Calculated properties

formula & symmetry & case & method & volume [Å³ per atom] & lab value \\
\hline
rhombohedral Sc$_{3}$GaAlN$_{5}$ & R3m & - & PBEsol & 12.9 & - \\
InAgCl4 & I-4, tetragonal & - & r2SCAN & 30.3 & - \\
trigonal GeGaAsSe & P3m1 & - & PET-OMAD-S+D3(BJ) (machine-learned potential) & 22.4 & - \\
zinc-blende BeSe & - & - & LDA & 16.4 & - \\
Ti3GeN4O2 & P1 & - & HSE06 & 15.8 & - \\
tetragonal CuAlSe$_{2}$ & P4$_{2}$/m & - & MACE-MPA-0 (machine-learned potential) & 27.0 & CuAlSe2 (I-42d): volume = 21.54 Å³/atom (diffraction) \\
GaAl2N3 & I4/mmm & - & r²SCANh & 8.6 & - \\
monoclinic La$_{4}$PSbBi$_{2}$ & P2/m & - & r2SCAN & 34.2 & - \\
tetragonal Ni$_{3}$Ga$_{2}$In & P4/mmm & - & mBEEF & 12.9 & - \\
hexagonal-diamond Ge & P63/mmc & -1.2% biaxial strain in the (11-20) plane & vdW-DF3-opt2 & 22.8 & unstrained Ge (Fd-3m): volume = 22.64 Å³/atom (298 K, diffraction) \\
tetragonal BaYNi$_{2}$Si$_{2}$ & P4mm & - & PBEsol & 20.2 & - \\
tetragonal LaIrSi & P4/nmm & - & BEEF-vdW & 21.5 & LaIrSi (P213): volume = 21.47 Å³/atom (diffraction) \\
orthorhombic NH$_{4}$I & Imm2 & - & PET-MAD-S 1.6 (machine-learned potential) & 16.5 & - \\
V & Fddd & - & TM & 13.5 & V (Im-3m): volume = 13.88 Å³/atom (diffraction) \\
chalcopyrite AgInTe$_{2}$ & - & - & PBEsol & 33.0 & volume = 33.02 Å³/atom (diffraction) \\
tetragonal In$_{4}$NPAs$_{2}$ & I$\bar{4}$ & - & r²SCAN+D4 & 23.7 & - \\